Simulation summary

Ni2ZnGe (space group Fm-3m) was studied in PBEsol, where its theoretical band gap equals 0.0 eV.
Within PBE, Li2NiZrO4 (space group C2/m) (-2.4% uniaxial strain along [010]) is found to have a theoretical band gap of 1.2 eV.
Within r2SCAN, ScInGaN<sub>3</sub> (scandium indium gallium nitride) (space group C2/c, #15) is found to have a theoretical band gap of 2.1 eV.
Within HSE06@PBE, Cs2Se3 (space group Cmc21) is found to have a theoretical band gap of 1.5 eV.
Within HSE06@PBE, ZnSO4 (space group Pnma) (-3% biaxial strain in the (100) plane) is found to have a theoretical band gap of 5.9 eV.
CdPt<sub>7</sub> intermetallic (space group Fm-3m, #225) (keeping the GaPt<sub>7</sub> lattice) was studied in WC, where its theoretical band gap equals 0.0 eV.
Within HSE06@PBE, AgMg<sub>2</sub>GaSe<sub>4</sub> (silver magnesium gallium selenide) (space group Pmn2<sub>1</sub>, #31) (ε<sub>biax</sub> = +1.2% in the (010) plane) is found to have a theoretical band gap of 2.4 eV.
PbGeTi<sub>2</sub>O<sub>6</sub> (space group P4/mmm, #123) was studied in PBEsol, where its theoretical band gap equals 1.8 eV.
BaMnSb<sub>2</sub> (barium manganese antimonide) (space group I4/mmm, #139) (ε<sub>biax</sub> = -0.5% in the (001) plane) was studied in HSE06, where its theoretical band gap equals 0.0 eV.
KLaTi<sub>2</sub>O<sub>6</sub> (potassium lanthanum titanium oxide) (space group Amm2, #38) was studied in HSE06, where its theoretical band gap equals 3.3 eV.
PbSrRu2O6 (space group Imm2) was studied in r2SCAN, where its theoretical band gap equals 0.0 eV.
InAlO<sub>3</sub> (indium aluminum oxide) (space group R3c, #161) (+2.25% equibiaxial strain in (0001), other strain components zero) was studied in HSE06@PBE, where its theoretical band gap equals 3.7 eV.
NaCu<sub>3</sub>S<sub>2</sub> (sodium copper sulfide) (space group C2/m, #12) was studied in PBE, where its theoretical band gap equals 0.3 eV.
In experiments on unstrained MgF2 (P42/mnm), the band gap is 12.4 eV (reflectance). Within GW (G₀W₀@PBE), rutile magnesium fluoride ([110] axis strained uniaxially by +1.6%) is found to have a theoretical band gap of 11.1 eV.
As measured, GaAs (F-43m) has a band gap of 1.43 eV (bulk). Within HSE06@PBE, zinc-blende GaAs (space group F-43m) is found to have a theoretical band gap of 1.3 eV.
In experiments on ReSSe (alloy, P-1), the optical gap is 1.39 eV (exciton peak in optical absorption). Within HSE06, ReSSe (space group P-6m2, #187) is found to have a theoretical band gap of 0.0 eV.
Within r2SCAN, tolbachite (CuCl2) (space group C2/m) is found to have a theoretical band gap of 0.7 eV.
In the lab, Al0.5Ga1.5O3 (alloy, monoclinic beta, C2/m) shows a band gap of 5.15 eV (film, XPS energy loss onset). Within HSE06@PBE, Ga3AlO6 (space group R3) (-0.8% biaxial strain in the (0001) plane) is found to have a theoretical band gap of 5.3 eV.
Within HSE06@PBE, Zr2GeSiO8 (space group I-4) (+2% biaxial strain in the (100) plane, other dimensions held) is found to have a theoretical band gap of 5.8 eV.
Co7NiSi8 (space group R3) (-0.75% biaxial strain in the (0001) plane) was studied in PBEsol, where its theoretical band gap equals 0.0 eV.
Within HSE06@PBE, ordered MgSn<sub>0.5</sub>Ge<sub>0.5</sub>N<sub>2</sub> (space group Pc, #7) is found to have a theoretical band gap of 2.8 eV.
Within HSE06, beta-molybdenum disilicide (space group P6<sub>4</sub>22, #181) is found to have a theoretical band gap of 0.6 eV.
Experiment gives unstrained HfSiO4 (amorphous) a band gap of 6.0 eV. hafnium orthosilicate (space group I4<sub>1</sub>/amd, #141) (under +1.12% shear between [100] and [001]) was studied in r2SCAN, where its theoretical band gap equals 6.0 eV.
Cs<sub>2</sub>ZnS<sub>2</sub> (cesium zinc sulfide) (space group Ibam, #72) (+4.5% equibiaxial strain in (001), other strain components zero) was studied in HSE06@PBE, where its theoretical band gap equals 3.7 eV.